1. Ba$_{2}$MnTe$_{3}$ in #62: r2SCAN+rVV10 total magnetic moment per atom 0.00 μB/atom
2. ordered ZnTe$_{0.25}$Se$_{0.75}$ in #160: r²SCAN rigidity modulus 29 GPa, elastic modulus (E) 74 GPa
3. Zr$_{6}$FeSb$_{2}$ in #189: r²SCAN ρ 7.26 g/cm³, energy above the convex hull of competing phases -4 meV/atom, atomisation energy per atom 5.42 eV per atom, Fermi-level density of states 0.64 per eV per atom
4. wurtz-stannite Ag$_{2}$MnSnS$_{4}$: HSE06 calculated min. direct gap 1.71 eV, calculated band gap including spin-orbit coupling 1.71 eV; vs expt.: Ag2MnSnS4 (monoclinic): band gap 2.0 eV
5. Ti$_{4}$VBi$_{2}$ in #140: r²SCAN rigidity modulus 42 GPa, elastic modulus (E) 106 GPa
6. BaTiOF4 in No. 57: r²SCAN bulk elastic modulus 61 GPa
7. Na$_{2}$SiTeO$_{6}$ in #146: the RPA on formation and cohesion (on r2SCAN's orbitals) formation energy E$_{f}$ at the RPA level -2.04 eV per atom, cohesive energy in the random-phase approximation 4.38 eV per atom
8. LiCl·H$_{2}$O in #63: HSE06 calculated E$_{gap}$ 7.04 eV
9. Mg$_{2}$BN$_{2}$Cl in #15: r²SCAN atomic volume 14.9 Å3/atom; vs expt.: Mg2BN2Cl (Pbca): volume 14.26 Å³/atom (diffraction)
10. NaGeBO$_{4}$ in #82: HSE06 calculated E$_{gap}$ 6.53 eV
11. Ta$_{4}$NiGa in #124, (0 0 1) facet, no spin: r²SCAN surface energy per unit area 2.90 J/m2
12. rhombohedral GaF$_{3}$: HSE06 calculated E$_{gap}$ 7.75 eV; vs expt.: band gap 9.8 eV